Computed values

HSE06 run on Li2MgGeTe4 (space group I-4) finished: calculated band gap Eg = 1.93 eV
r2SCAN run on Th2Se3 (space group Pnma) finished: V/N = 26.5 Å^3/atom
r2SCAN run on lithium bismuth indium oxide Li4BiInO6 (space group C2, No. 5) finished: E_f = -1.77 eV atom⁻¹
r2SCAN run on Ba6Ga3O (space group Cmc21) finished: E_f = -0.78 eV atom⁻¹
r2SCAN run on Hg2SnSiP4 (space group I-4) finished: BTE-calculated LTC along the a axis at 300 K using r2SCAN = 2.04 W m-1 K-1, κ_lat,b (300 K, BTE, r2SCAN) = 2.04 W m-1 K-1, c-axis lattice thermal conductivity at 300 K from the Boltzmann transport equation with r2SCAN = 1.73 W m-1 K-1, κ-weighted median phonon MFP (r2SCAN, BTE, 300 K) = 83.7 nm, direction-averaged phonon thermal conductivity of the isotopically pure crystal at 300 K from the Boltzmann transport equation with r2SCAN = 1.96 W m-1 K-1, 4ph scattering rate Γ_4ph normalised by the total rate for heat-carrying modes at 300 K (BTE with r2SCAN force constants) = 26.8 %
r2SCAN run on copper chromium telluride CuCrTe2 (space group R3m, No. 160) finished: bulk elastic modulus = 65 GPa
HSE06 run on silver chromium selenide AgCrSe2 (space group R3m, No. 160) finished: calculated band gap Eg = 1.25 eV; vs observed: band gap 0.5 eV (ordered layered phase, single crystal, optical conductivity from reflectivity)
derived from AMSET without the carriers' screening of phonons (r2SCAN's bands fitted to HSE06's, with spin-orbit coupling), and from the phonons' Boltzmann equation (r2SCAN) run on stannite-type Cu2ZnSiTe4 finished: ZT_max (p-type, T = 600 K, κph scaled from 300 K) = 0.361
HSE06 run on CdAlSbTe (space group R3m) finished: calculated direct band gap = 1.78 eV
r2SCAN with the coupling to phonons run on intermetallic GaAl3 (space group Pm-3m, No. 221) finished: Sommerfeld coefficient γ (r2SCAN, SOC-corrected where applicable) = 5.37 mJ/(mol K²)
r2SCAN run on intermetallic Nb4Pd5 (space group I4/mmm, No. 139), (301) facet finished: E_vac − EF = 4.66 eV
r2SCAN with independent particles and HSE06's gap run on MgGa2SnN4 (space group I-42m), gap: HSE06, wavelength: 532, thickness: 500 finished: variation of the optical absorption onset with polarisation = 0.04 eV, optical absorption coefficient α at 532 nm = 0.00 per μm, theoretical maximum solar cell efficiency for a film 500 nm thick = 13.1 %, IPA optical dielectric constant = 5.22
r2SCAN+rVV10 run on Ba3Zr2O7 (space group I4/mmm) finished: E_f = -3.54 eV atom⁻¹
r2SCAN run on Cd3Se2S (space group Cc, No. 9) finished: E_f = -0.78 eV atom⁻¹
r2SCAN run on chromium titanium telluride CrTi3Te6 (space group R-3, No. 148) finished: imaginary part of the interband dielectric function averaged over 800–2500 nm = 17.8, average C_abs/V of a small sphere in water (λ = 700–1350 nm) = 6.2 μm² per μm³, average C_abs/V of a small sphere in water (λ = 400–700 nm) = 15.0 μm² per μm³
HSE06 run on C8N2F4 (space group C2, No. 5) finished: calculated direct band gap = 4.11 eV
r2SCAN run on barium cadmium oxide BaCd2O3 (space group Immm, No. 71) finished: V/N = 16.0 Å^3/atom
G₀W₀@HSE06 run on cadmium nickel oxide CdNi2O4 (space group I41/amd, No. 141), start: HSE06 finished: Eg (G0W0/HSE06) = 1.86 eV, minimum spin-conserving direct band gap (HSE06+G0W0) = 2.28 eV, splitting between majority- and minority-spin conduction band edges in HSE06-based G0W0 = 0.51 eV, splitting between majority- and minority-spin valence band edges in HSE06-based G0W0 = 0.82 eV
r2SCAN run on copper gold sulfide CuAuS (space group Cmcm, No. 63), (110) facet (remark: perhaps lowered by a distortion) finished: specific surface energy = 0.24 J/m^2
r2SCAN run on strontium tin oxide SrSn2O5 (space group Pbam, No. 55) finished: calculated direct band gap = 2.90 eV
r2SCAN+U run on Cu2NiSiO5 (space group C2/m, No. 12) (remark: with a line 90% as strong at 876 cm⁻¹) finished: wavenumber of the strongest IR band = 944 cm-1
r2SCAN+rVV10 with independent particles and HSE06's gap, where absorption reaches 1 per μm run on stannite CuZn2GaSe4 (space group I-42m) finished: threshold energy hν for an absorption coefficient of 1 per micron = 1.93 eV
r2SCAN+U run on cobalt niobium oxide CoNbO4 (space group C2/m, No. 12) finished: wavenumber of the strongest IR band = 516 cm-1, IR intensity of the strongest mode = 2025 km/mol per formula unit, volume-normalized sum of all IR mode intensities = 95.22 km/mol per Å³, strongest IR peak intensity normalized to the sum of all IR intensities = 30 %, maximum phonon frequency ω_max at the Gamma point (no NAC) = 932 cm-1
r2SCANh run on strontium zinc oxide SrZn2O3 (space group Immm, No. 71) finished: net magnetic moment μ = 0.00 μB per atom
PBEsol, with the gap widened to HSE06's run on CuAu-ordered CuAlS2, carriers: holes finished: electronic part of the relative permittivity after widening the bandgap to that of HSE06 = 5.6, static relative permittivity εr with the bandgap opened to match HSE06 = 7.7
HSE06 with spin-orbit coupling where it matters, at 300 K run on MgCN2 (space group R-3m, No. 166), carriers: electrons finished: electron density-of-states effective mass (HSE06) = 2.05 m_0
Boltzmann equation in r2SCAN, with Ti's mass set to 118.7 run on LiNbO3-type ZnTiO3 (space group R3c, No. 161), temperature: 300, mass of: Ti, mass: 118.7 finished: average lattice thermal conductivity at 300 K (BTE, r2SCAN) with the atomic mass of one element changed = 5.51 W m-1 K-1, r2SCAN Boltzmann-transport lattice thermal conductivity κl along the best-conducting direction at 300 K after mass substitution on one element = 5.99 W m-1 K-1, r2SCAN BTE phonon thermal conductivity κph in the direction of poorest heat conduction at 300 K, with one element assigned a different mass = 5.27 W m-1 K-1, κL,max/κL,min at 300 K (r²SCAN, BTE, mass of one element modified) = 1.14, κ_lat (avg., isotopically pure, 300 K, r2SCAN-BTE, mass of one element modified) = 5.56 W m-1 K-1, r²SCAN BTE mode-averaged phonon linewidth normalized by frequency at 300 K with mass substitution on one element = 3.38 %
r2SCAN+rVV10 run on Hf6ON (space group R-3, No. 148) finished: net magnetic moment μ = 0.00 μB per atom
r2SCAN run on SmRh3C (space group Pm-3m) finished: r2SCAN electron-phonon resistivity at 300 K in the lowest-resistivity direction = 22.01 μΩ-cm
r2SCAN run on intermetallic Pd4Cu3Al2 (space group P-3m1, No. 164), (0001) facet finished: specific surface energy = 1.66 J/m^2
optB86b-vdW run on praseodymium gold antimonide PrAuSb2 (space group P4/nmm, No. 129) finished: E_f = -0.74 eV atom⁻¹
HSEsol run on calcium magnesium telluride Ca3MgTe4 (space group Cmmm, No. 65) finished: V/N = 30.0 Å^3/atom